Computed values

When Pd4CuAg (space group P-1, No. 2) is calculated with EAM (force field), the volume is 14.6 Å³/atom. We ran DFT (PBEsol) on La3Au2Si4(0 0 1) (space group C2/m, No. 12) (8.3 Å film) and found that its work function is 3.94 eV. We ran hybrid DFT (HSE06) on the (101) surface of W4Rh5Zn (space group P4/mmm) (10.9 Å film) and found that its work function is 4.23 eV. We ran DFT (r2SCAN) on KFeSSe (space group P2, No. 3) and found that its lattice constant a is 5.539 Å, its lattice constant b is 11.58 Å and its lattice constant c is 7.174 Å. We ran DFT (PBEsol) on anti-CdCl2-type Cs2O (space group R-3m, No. 166) and found that its lattice constant a is 4.125 Å and its lattice constant c is 20.65 Å. Measurements on it find a = 4.256, c = 18.99 Å (diffraction). We ran DFT (r2SCAN) on HfO2 (space group Pbcn, No. 60) and found that its volume is 12.1 Å³/atom. When HfO2 (P21/c) is measured, the volume is 11.53 Å³/atom (diffraction). When BaTa4O6 (space group P4/mmm, No. 123) is calculated with DFT (r2SCAN), the volume is 13.1 Å³/atom. When PdAu2Zn2 (space group R-3m) is calculated with r2SCAN+SOC, the density of states within about 0.4 eV of the Fermi level is 0.233 states/eV per atom. We ran optB88-vdW on a film with its surfaces parallel to the (010) planes of Sr3PdCu (about 8 Å thick (on the ordered crystal's own axes), with Na for the outermost Sr) and found that its work function is 3.31 eV. We ran HISS on Ga3BN3P(11-20) (space group P3m1, No. 156) (6.4 Å film) and found that its calculated smallest direct gap is 2.620 eV. We ran SOGGA on neutral antisite Ag on the Zn sublattice (site 2 of 3) in Ba2MgAg3Zn4 (space group P-4m2, No. 115) (30-atom cell) and found that its density of states within about 0.4 eV of the Fermi level is 0.544 states/eV per atom. When BaSrSn2F12 (space group R-3m) is calculated with PET-MAD-S 1.6 (machine-learned potential), the elastic constant C44 is 17.74 GPa, the highest zone-centre vibration of the computed cell is 589.9 cm⁻¹, the Poisson's ratio (Hill average) is 0.345, the longitudinal speed of sound in a polycrystal is 4.179 km/s, the transverse speed of sound in a polycrystal is 2.031 km/s and the elastic Debye temperature is 279.1 K. We ran hybrid DFT (HSE06) on Ti substituting for Sn in Sc3SnO (space group C2/m, No. 12) (1 in 6) and found that its density of states within about 0.4 eV of the Fermi level is 0.583 states/eV per atom. When V3Co4Ga (space group Fmmm, No. 69) is calculated with DFT (r2SCAN), the volume is 11.9 Å³/atom. We ran HSE12s on Sc3RhPt3 (space group R-3) and found that its density of states within about 0.4 eV of the Fermi level is 0.379 states/eV per atom. We ran DFT (r2SCAN) on KScTi2O6 (space group C2/c, No. 15) and found that its mean electron effective mass is 1.84 m_e. When Zn substituting for Cd in ordered Mg0.25Cd0.5Hg0.25Te (space group Amm2, No. 38) (1 in 8) is calculated with AM05 (remark: doubtful: it includes the strain energy of another functional's geometry), the substitution energy is 0.17 eV. We ran r2SCAN+SOC on La substituting for Sr in ordered Sr0.125Ca0.875 (space group Fm-3m, No. 225) (1 in 4) and found that its density of states within about 0.4 eV of the Fermi level is 1.155 states/eV per atom. When a neutral O interstitial in MgPt5Ag2 (space group C2/m) (32-atom cell) is calculated with DFT (r2SCAN), the largest shift of a host atom is 0.224 Å. We ran MS-B86bl on a neutral N interstitial in TiMoSi (space group Pnma, No. 62) (24-atom cell) and found that its density of states within about 0.4 eV of the Fermi level is 0.529 states/eV per atom. When neutral antisite Mn on the Sn sublattice in Zr6MnSn2 (space group P-62m, No. 189) (27-atom cell) is calculated with HISS (remark: doubtful: the cells may be in different spin or electronic states, so their differences needn't come from the stated change), the density of states within about 0.4 eV of the Fermi level is 0.649 states/eV per atom, the spin polarisation near the Fermi level is 4.67 % and the net spin moment of the cell is 10 μB. When vanadium substituting for Mo (site 1 of 3) in Mo3SnS7Te (space group P3m1, No. 156) (1 in 9) is calculated with DFT-LDA (remark: doubtful: it includes the strain energy of another functional's geometry), the substitution energy is -0.22 eV. When Au4Cu5Zn (space group C2/m, No. 12) is calculated with DFT (PBEsol), the calculated band gap is 0.00 eV. When P substituting for Sb in Sc2SbBi (space group P63/mmc) (25% P) is calculated with DFT (r2SCAN), the lattice constant a is 4.146 Å, the lattice constant c is 13.72 Å, the mean distance from the doped site to its 6 nearest neighbours is 2.756 Å and the change in volume per atom is -3.703 %. We ran hybrid DFT (HSE06) on BaSrBiF2(1 0 0) (space group I4mm, No. 107) (6.2 Å film) and found that its calculated band gap is 0.00 eV. We ran DFT (PBEsol) on a film with its surfaces parallel to the (10-11) planes of Cr2Pd2C (about 7 Å thick (on the ordered crystal's own axes), with Fe for the outermost Cr) and found that its density of states within about 0.2 eV of the Fermi level is 0.985 states/eV per atom, its spin polarisation near the Fermi level is -7.95 % and its largest spin moment on one atom is 2.140 μB. We ran DFT (PBEsol) on NaNiO2(1 0 0) (space group Pmmn, No. 59) (4.2 Å film) (remark: doubtful) and found that its work function is 4.15 eV. We ran hybrid DFT (HSE06) on La2Rh2In3 (space group C2/m, No. 12) (remark: doubtful: it includes the strain energy of another functional's geometry) and found that its formation energy is -0.81 eV/atom. When a neutral Zr monovacancy (next to 2 Ni and 10 Si) in Zr2NiSi3 (space group Fmmm, No. 69) (24-atom cell) is calculated with DFT (r2SCAN), the mean outward shift of the defect site's first shell of neighbours is -0.034 Å and the largest shift of a host atom is 0.118 Å. When N substituting for O in BNbO4 (space group F-43m, No. 216) (1 in 16) is calculated with DFT (PBEsol), the net spin moment of the cell is 1 μB and the largest spin moment on one atom is 0.429 μB. We ran DFT (r2SCAN) on Ag5Pd3 (space group C2/m, No. 12) and found that its density is 10.93 g/cm³, its mean distance to the nearest neighbour is 2.822 Å, its lattice constant a is 19.20 Å, its lattice constant b is 2.863 Å, its lattice constant c is 4.895 Å and its β of the conventional cell is 104.3 °. When PtAg8(0 0 1) (space group I4/mmm, No. 139) (6.0 Å film) is calculated with HISS, the calculated band gap is 0.00 eV.